| formula | symmetry | case | functional | remark | result | lab value |
|---|---|---|---|---|---|---|
| TlCu4Se3 | No. 123 | - | PET-OMAD-S (machine-learned potential) | - | volume 18.6 Å³ per atom | - |
| MnTaP2 | No. 164 | - | PW91 | - | density of states within about 0.2 eV of the Fermi level 0.554 states/eV per atom; mean Fermi velocity 3.204 10⁵ m/s; spin polarisation near the Fermi level -12.50 %; largest spin moment on one atom 1.979 μB | - |
| Li4BaN2 | No. 141 | - | DFT (PBEsol) | - | mean electron effective mass 0.29 electron masses | - |
| 1T-titanium diselenide | - | - | PBE+D3(BJ) | - | volume 20.5 Å³ per atom | volume = 21.60 Å³/atom (diffraction) |
| OsAl2 | I4/mmm | +0.8% biaxial strain in the (001) plane | r2SCAN meta-GGA | - | lowest optical phonon at the zone centre (negative if imaginary) 248.4 cm⁻¹ | - |
| B2 TaRu | Pm-3m | - | DFT (PBE) | - | density of states within about 0.2 eV of the Fermi level 1.555 states/eV per atom; mean Fermi velocity 3.016 10⁵ m/s | - |
| Cd5Al3 | Amm2 | -1.5% biaxial strain in the (001) plane | PET-OMat-S (machine-learned potential) | doubtful | energy relative to the unstrained cell 2.784 meV/atom; mean in-plane stress, positive in tension -1.357 GPa | - |
| Pb2SnTi3O9 | No. 123 | - | DFT-LDA | - | formation energy -2.54 eV per atom | - |